CaZnGa2 [Cmcm] by PBEsol => DOS within ~0.2 eV of E_F 0.356 states/eV per atom, polycrystalline shear modulus in the Voigt-Reuss-Hill approximation 29.85 GPa, modulus of elasticity (Hill average) 76.47 GPa, Poisson's ratio (Voigt–Reuss–Hill average) 0.281, polycrystalline longitudinal sound velocity 4.257 km/s, isotropic aggregate V_S 2.349 km/s
CuAl3As2Te2 [P-4m2], on the lattice of CuGa3As2Te2 by HSE06 => average nearest-neighbor distance ⟨d_NN⟩ 2.516 Å, average Al-site bond length (4 nearest neighbors) 2.529 Å
Li2WOF5 [Cm] by PBEsol => bulk modulus B_0 60 GPa
MgTi5 [P-6m2] by EAM (force field) (remark: without LO-TO splitting) => top zone-centre optical mode 294 cm⁻¹
Hf4PdGa [I422] by HSE06 => formation energy per atom -0.45 eV atom⁻¹
Rb2Pt3Te4 [Fmmm] by LDA => electron effective mass 0.41 m_e
BaIrRh [Imma] by optB88-vdW => DOS within ~0.2 eV of E_F 1.173 states/eV per atom
LiCu3 [Pmm2] by r2SCAN => computed electronic band gap 0.00 eV
Li2PbSe2 [P-3m1] by r2SCAN => formation energy per atom -1.12 eV atom⁻¹
Ga2Al5As7 [R3m] by r2SCAN (remark: doubtful) => electron effective mass 0.34 m_e
3C-SiC [F-43m], +0.75% shear strain between [110] and [001] by r²SCAN+D4 => static dielectric constant ε_0 9.8 [observed: unstrained SiC (3C, F-43m): static permittivity = 9.7 (298 K)]
CuInSn [P63mc] by PBEsol => bulk modulus B_0 66 GPa
Mg2CdZnSe4 [R3m], on the lattice of Mg2CdZnS4 by SevenNet-l3i5 (machine-learned potential) (remark: without LO-TO splitting) => top zone-centre optical mode 363 cm⁻¹
TiB (titanium monoboride) [I41/amd] by r2SCAN => theoretical density 4.614 g/cc, average nearest-neighbor distance ⟨d_NN⟩ 2.100 Å, unit-cell edge length a 3.148 Å, c-axis lattice parameter 17.04 Å, average Ti-site bond length (7 nearest neighbors) 2.370 Å [observed: TiB (Pnma): density = 4.57 g/cm³]
ScNbGe [P4/nmm] by PBEsol+DMFT => computed electronic band gap 0.00 eV
CuCo5 [P-62m] by r2SCAN (remark: without LO-TO splitting) => top zone-centre optical mode 286 cm⁻¹
OsGaIn [I4mm] by PET-OMat-S (machine-learned potential) => cell volume per atom 16.9 A^3/atom
Be2Zn2TeSe3 [Pm], -1% biaxial strain in the (100) plane by HSE06 => computed electronic band gap 2.33 eV
Co2PdSn4 [R-3m], +0.75% biaxial strain in the (0001) plane by r²SCAN+SOC => cell volume per atom 18.9 A^3/atom
Nb2IrAl3 [P63/mmc] by r2SCAN => theoretical density 8.221 g/cc, average nearest-neighbor distance ⟨d_NN⟩ 2.615 Å, unit-cell edge length a 5.178 Å, c-axis lattice parameter 7.986 Å, average Ir-site bond length (6 nearest neighbors) 2.508 Å
Hf2NbTe2 [I4/mmm] by vdW-DF2 (remark: without LO-TO splitting) => top zone-centre optical mode 206 cm⁻¹
Mg3BeN2O [P4/mmm] by PBEsol (remark: doubtful) => directional harmonic mean hole mass ⟨1/m_h*⟩⁻¹ 1.197 m_e
Cu2HgGeS3Se [Cm] by EV93 => electron effective mass 0.09 m_e
Lu2OSeF2 [R-3m] by HSE12+SOC => computed E_g (direct) 3.963 eV
Ge5Si [I-4m2], +1.6% biaxial strain in the (001) plane, other dimensions held by LDA (remark: doubtful: the gap is so narrow that the bands may be crossed or inverted) => computed E_g (direct) 0.021 eV
MgHgS2 [P3m1], +1.5% uniaxial strain along [1-100] by r²SCAN+D3(BJ) => E_strained − E_unstrained 0.795 meV/atom, applied uniaxial stress (σ > 0 for tension) 0.719 GPa
antiperovskite Sr3NSb [Pm-3m] by HSE06 => computed electronic band gap 0.94 eV [observed: band gap = 1.15 eV (powder, diffuse reflectance)]
Al4P2AsSb [Amm2], +1.5% biaxial strain in the (001) plane, other dimensions held by MGGAC => computed electronic band gap 1.38 eV
RbCsAg3AuAs2 [Cm] by HSE06 => minimum optical phonon frequency ω_min at the Γ point (imaginary modes negative) 25.40 cm⁻¹
orthorhombic divanadium pentoxide [Pmmn], +3% biaxial strain in the (100) plane by r2SCAN => cell volume per atom 13.3 A^3/atom [observed: unstrained V2O5 (Pmmn): volume = 12.65 Å³/atom (diffraction)]
NbO2 (niobium(IV) oxide) [C2/m] by PBEsol+DMFT => largest long-lived d-shell local moment in the paramagnetic state 0.133 μ_B, largest instantaneous d-shell magnetic moment 1.460 μ_B, quasiparticle mass enhancement factor m*/m_b 1.144
V2WB6 [R-3m] by PBEsol => formation energy per atom -0.59 eV atom⁻¹